Compound & Symmetry & Functional & Mean atomic volume [Å^3/atom] & observed \\
\hline
Sc$_{3}$O$_{4}$ & Fd-3m & r²SCAN & 12.4 & - \\
Ba$_{3}$La$_{2}$Ge$_{2}$S$_{4}$ & R-3m & r2SCAN+rVV10 & 28.6 & - \\
Ga$_{2}$GeSe & Pna2$_{1}$ & HSE06 & 24.0 & - \\
CuBe18BSe20 & P2 & HSE06 & 17.1 & - \\
BaPdF$_{6}$ (barium hexafluoropalladate) & R-3m & r²SCAN & 14.5 & - \\
Ta$_{2}$BeB$_{2}$ & P4/mbm & r²SCAN & 10.8 & - \\
ZrNb$_{4}$ & C2/m & r²SCAN & 18.9 & - \\
ReAlSi & P4/nmm & r²SCAN & 13.5 & - \\
GeTe (germanium telluride) & P2$_{1}$3 & r2SCAN+rVV10 & 27.3 & GeTe (Fm-3m): volume 27.27 Å³/atom (diffraction) \\
LiTi$_{8}$C$_{7}$O$_{2}$ & P-3m1 & r²SCAN & 9.9 & - \\
Hf$_{4}$CN$_{3}$ & P3m1 & PBEsol & 11.6 & - \\
RbBaTiTaO$_{6}$ & P6$_{3}$/mmc & r²SCAN & 13.6 & - \\